Computed values

CaGeMg (F-43m, #216), (111) in-plane biaxial strain of -3% / GW (G0W0@PBE) / calculated band-gap energy 1.00 eV
Al2Ga2O8Sn (C2/m, #12) / revPBE / hole effective mass (harmonic mean over directions) 2.870 m0
FeVO4 (Cmcm) / PBE+U / ΔE_f -2.07 eV atom⁻¹; vs lab value: FeVO4 (P-1): formation enthalpy -277.72 kcal/mol (298 K)
CoCuNi6 (P4/mmm, #123), +1.6% strain applied along the [001] axis / MACE-MPA-0 (machine-learned potential) / elastic strain energy 1.391 meV atom⁻¹ / uniaxial normal stress (compression negative) 2.569 GPa
CaRh2 (Fd-3m), at 2.5 GPa / GGA-PBE / lattice parameter a 7.515 Å / mass per unit volume 7.697 g/cm3 / nearest-neighbor distance averaged over all atoms 2.810 Å / minimum first-shell distance around Rh 2.657 Å / distance from rhodium to the furthest atom in its first coordination sphere 2.657 Å / ΔV/V_0 -1.906 %; vs lab value: CaRh2 (C15, Fd-3m) at ambient pressure: a = 7.525 Å
CuS, sheet, on the lattice of FeS / GGA-PBEsol / workfunction 6.17 eV
NTe2TiZr, sheet, strained +1.5% along both in-plane axes / GGA-PBEsol (remark: doubtful) / workfunction 4.60 eV
GeNi4Si3 (R3, #146), (0001) in-plane biaxial strain of +0.5% / SevenNet-l3i5 (machine-learned potential) / elastic strain energy 0.230 meV atom⁻¹ / average in-plane stress (σ_xx + σ_yy)/2 (tensile > 0) 0.605 GPa
NiPdSi2 (P21, #4) / GGA-PBE / average DOS within approximately ±0.2 eV of the Fermi level 0.321 states/eV per atom
PbScY (I4/mmm, #139) / PET-OMAD-S (machine-learned potential) / atomic volume 26.4 Å³ per atom
Al4CoPtRh2 (Cmmm, #65) / GGA-PBEsol / ΔE_f -0.93 eV atom⁻¹
AsFe2SbO6 (R3m) / GGA-PBE (remark: not the ground state) / atomic volume 14.0 Å³ per atom
antifluorite Li2S (Fm-3m), +2% biaxial strain in the (001) plane, other dimensions held / GGA-PBEsol (remark: without LO-TO splitting) / top zone-centre optical mode 379 cm⁻¹; vs lab value: unstrained Li2S (Fm-3m): highest zone-centre phonon 373 cm⁻¹ (powder, Raman spectroscopy)
NbO4Ti (Pmma, #51), -1.5% strain applied along the [010] axis / SCAN (remark: doubtful: the average over energy may be far from the value at the Fermi level itself, and can even change the other way) / average DOS within approximately ±0.4 eV of the Fermi level 0.600 states/eV per atom
cubic perovskite F3FeRb / SevenNet-0 (machine-learned potential) (remark: not the ground state) / atomic volume 15.2 Å³ per atom
MoO9W2 (Cmmm, #65) / GGA-PBE / bulk modulus 172 GPa
Ag2Au3Bi3In2 (C2/m, #12) / GGA-PBE / ΔE_f 0.04 eV atom⁻¹
Ge2SSe (Pmn21, #31) / rev-vdW-DF2 / ΔE_f -0.32 eV atom⁻¹
BiGa2InO6 (R3, #146) / GGA-PBEsol / mass per unit volume 8.056 g/cm3 / nearest-neighbor distance averaged over all atoms 2.008 Å / lattice parameter a 5.391 Å / lattice parameter c 13.74 Å / ⟨d_NN⟩ (Bi site, 6-fold coordination) 2.369 Å
Ge3Si3Ta10 (Fmm2, #42), +2% strain applied along the [100] axis / r²SCAN / average DOS within approximately ±0.4 eV of the Fermi level 0.352 states/eV per atom / elastic strain energy 5.810 meV atom⁻¹ / uniaxial normal stress (compression negative) 5.786 GPa
Fe2RbS3 (Cmcm, #63), +1.6% strain applied along the [100] axis / GGA-PBEsol / calculated band-gap energy 0.00 eV
ZnTe (zinc telluride) (F-43m, #216) / GW (G0W0@PBE) / calculated direct band gap 1.742 eV; vs lab value: band gap 2.39 eV (2 K)
NbO5Ta (P21/m, #11) / GGA-PBE / minimum first-shell distance around Nb 1.793 Å / distance from niobium to the furthest atom in its first coordination sphere 2.224 Å
Ge2N4Si (Cc, #9), -1.5% biaxial strain parallel to (001), zero out-of-plane strain / PBE+D3 / calculated direct band gap 2.902 eV
Sb (P4/mmm) / r²SCAN / mass per unit volume 6.863 g/cm3 / nearest-neighbor distance averaged over all atoms 3.085 Å / lattice parameter a 3.090 Å / lattice parameter c 3.085 Å / minimum distance from Sb to any other atom 3.085 Å; vs lab value: Sb (hex, R-3m): density 6.697 g/cm³
CdO6Si2Zn (R3, #146) / GGA-PBEsol / lattice parameter a 4.832 Å / lattice parameter c 14.49 Å / mass per unit volume 5.609 g/cm3 / nearest-neighbor distance averaged over all atoms 1.839 Å / minimum first-shell distance around Zn 1.961 Å / distance from zinc to the furthest atom in its first coordination sphere 1.961 Å
monoclinic dicopper tin trisulfide / MACE-MPA-0 (machine-learned potential) / atomic volume 20.4 Å³ per atom; vs lab value: volume 20.06 Å³/atom (293 K, diffraction)
BiCo3InS2 (R-3m, #166), (0001) in-plane biaxial strain of -3% / GGA-PBEsol / lattice parameter a 5.188 Å / lattice parameter c 13.48 Å / mass per unit volume 8.957 g/cm3 / nearest-neighbor distance averaged over all atoms 2.291 Å / minimum first-shell distance around In 2.700 Å / distance from indium to the furthest atom in its first coordination sphere 2.700 Å
BeCGeTe (I212121, #24), -1.6% strain applied along the [100] axis / PET-OMAD-S (machine-learned potential) / atomic volume 16.5 Å³ per atom
SiTh2 (I4/mcm, #140) / WC / calculated band-gap energy 0.00 eV
Mg3In3Si2 (Pm), -3.6% biaxial strain in the (001) plane / GGA-PBE / lattice parameter a 6.515 Å / b 4.099 Å / lattice parameter c 6.875 Å / mass per unit volume 4.446 g/cm3 / nearest-neighbor distance averaged over all atoms 2.711 Å / minimum first-shell distance around In 2.660 Å
K2RuCl3Br3 (R3m) / GGA-PBEsol / average DOS within approximately ±0.2 eV of the Fermi level 0.637 states/eV per atom / spin polarisation of the electronic states near the Fermi level -99.93 % / maximum spin magnetic moment on a single atom 1.394 μB